{"compound": "Pt2Se3", "space_group": "C2/m, #12", "method": "r2SCAN meta-GGA", "bulk modulus K [GPa]": 61}
{"compound": "LiNiRhF6", "space_group": "P42nm", "method": "Boltzmann equation in r2SCAN+U", "relative contribution of phonon coherences to the lattice thermal conductivity at 300 K (BTE, r2SCAN+U) [%]": 4.91, "average frequency-normalised phonon broadening at 300 K at the r2SCAN+U level [%]": 2.4}
{"compound": "AgSbTe2", "space_group": "R-3m", "method": "r2SCAN+rVV10, from the Fermi surface", "average plasma frequency ω_p [eV]": 2.79}
{"compound": "zinc-blende gallium(III) antimonide", "measured": "shear modulus 34.2 GPa (isotropic average of measured elastic constants), Young's modulus 85 GPa (polycrystal, 298 K)", "method": "r2SCAN meta-GGA", "shear modulus of elasticity [GPa]": 35, "Young's modulus [GPa]": 86}
{"compound": "GaGeO3", "space_group": "P-31m", "method": "r2SCAN meta-GGA", "magnetization M [μB per atom]": 0.0}
{"compound": "(102) chalcopyrite copper indium disulfide surface", "method": "r2SCAN+rVV10", "surface energy per unit area [J/m2]": 0.7}
{"compound": "CdGa4Sb4Se", "space_group": "Imm2, #44", "method": "r2SCAN+rVV10", "magnetization M [μB per atom]": 0.0}
{"compound": "MgSnP2", "space_group": "I-42d", "method": "HSE06+D3", "ΔH_f [eV atom⁻¹]": -0.4}